1. Lu2YBi3 intermetallic (space group P63/mcm): r2SCAN meta-GGA net moment 0.0 μB per atom
2. TiSn(BO3)2 (space group R-3): r2SCAN meta-GGA share of Sn s in the valence edge 34 %
3. Cs3TaS4 (space group I-43m): r2SCAN meta-GGA net moment 0.0 μB per atom
4. LiCrVTe3 (space group R-3): r2SCAN+rVV10 density 6.04 g/cm³, energy above competing phases 30 meV/atom, cohesive energy 3.65 eV/atom
5. CsTiCl4 (cesium titanium chloride) (space group P4/mmm): r2SCAN+U+rVV10 largest atomic moment 0.82 μB, magnetisation 0.00 T, lead of parallel spins over the best other order -26 meV per magnetic atom
6. L12 TiCo3 (space group Pm-3m): r2SCAN meta-GGA volume 12 Å³ per atom [measured: volume 11.80 Å³/atom (diffraction)]
7. Fe3V5O12 (space group R3): r2SCAN+U net moment 0.0 μB per atom
8. RbSrBiF6 (rubidium strontium bismuth fluoride) (space group P-6): r2SCAN meta-GGA volume 15 Å³ per atom
9. KCdBr3 (space group R3c): HSE06 hybrid DFT theoretical least direct gap 2.70 eV
10. Ba5Te3I4 (space group C2/m): r2SCAN meta-GGA density 4.58 g/cm³, energy above competing phases 81 meV/atom, cohesive energy 3.85 eV/atom
11. Ba2MgCl6 (space group I4/m): r2SCAN+rVV10 density 3.69 g/cm³, energy above competing phases 35 meV/atom, cohesive energy 4.30 eV/atom
12. GdSeF (space group P4/nmm): GGA-PBE volume 19 Å³ per atom
13. KLiP2S6 (space group P1): r2SCAN+rVV10 net moment 0.0 μB per atom
14. NaCuSnSe2 (sodium copper tin selenide) (space group P4/nmm), temperature: 300, doping: 20: scattering in proportion to the density of states in r2SCAN with spin-orbit coupling Seebeck coefficient with 10²⁰ electrons per cm³ at 300 K, with scattering in proportion to the density of states -47 μV/K, Seebeck coefficient with 10²⁰ holes per cm³ at 300 K, with scattering in proportion to the density of states 172 μV/K
15. K2Au3 intermetallic (space group Immm): r2SCAN meta-GGA net moment 0.0 μB per atom
16. BaZnSe2 (barium zinc selenide) (space group Pnma): r2SCAN+rVV10 density 5.39 g/cm³, cohesive energy 3.91 eV/atom
17. LiMg6GaO8 (lithium magnesium gallium oxide) (space group P4/mmm): HSE06 hybrid DFT energy of formation -2.6 eV per atom
18. CuNiF5 (copper nickel fluoride) (space group C2): r2SCAN+U net moment 0.6 μB per atom
19. LiSiBO4 (space group I-4): G0W0 from r2SCAN theoretical excess of the least direct gap over the band gap by G0W0, before the exciton 0.55 eV
20. Cs2NiSe4 (cesium nickel selenide) (space group C2/m): r2SCAN+rVV10 density 4.76 g/cm³, energy above competing phases 12 meV/atom, cohesive energy 3.29 eV/atom
21. perovskite RbPdF3: r2SCAN linear response, mean field mean-field Néel temperature by linear response 1065 K
22. NaRhGeO4 (space group Pmmn): r2SCAN meta-GGA energy of formation -1.6 eV per atom
23. MnGeF6 (space group R-3): r2SCAN+U energy to give off F2 6.85 eV per molecule, mass that the first step gives off as F2 31.5 %
24. Zr6MoSb2 (space group P-62m): r2SCAN meta-GGA volume 22 Å³ per atom
25. RbCoGe2O6 (space group P-31m): HSE06 hybrid DFT theoretical least direct gap 5.04 eV
26. Na2PtO3 (space group Fddd): r2SCAN meta-GGA energy of formation -1.3 eV per atom
27. NiMnSe2 (space group P-3m1), double counting: following, kelvin: 600: PBEsol+DMFT at 600 K, paramagnetic gap of the paramagnet by DMFT 0.0 eV, paramagnet's largest lasting local moment along one axis by DMFT 4.5 μB, largest instantaneous local moment along one axis by DMFT 4.58 μB
28. CrOF (space group P41212): r2SCAN+rVV10 energy of formation -2.7 eV per atom
29. RbBeSbF6 (space group P21): r2SCAN meta-GGA net moment 0.0 μB per atom
30. ZrCo6Ge6 (zirconium cobalt germanide) (space group P6/mmm): r2SCAN meta-GGA density 8.72 g/cm³, energy above competing phases 59 meV/atom, cohesive energy 4.59 eV/atom, states at Fermi level 0.52 per eV per atom [measured: density 8.45 g/cm³]
31. Cu2ZnO4 (copper zinc oxide) (space group Imma): r2SCAN meta-GGA net moment 0.6 μB per atom
32. Th2ReC3 (thorium rhenium carbide) (space group Immm): r2SCAN meta-GGA bulk modulus 187 GPa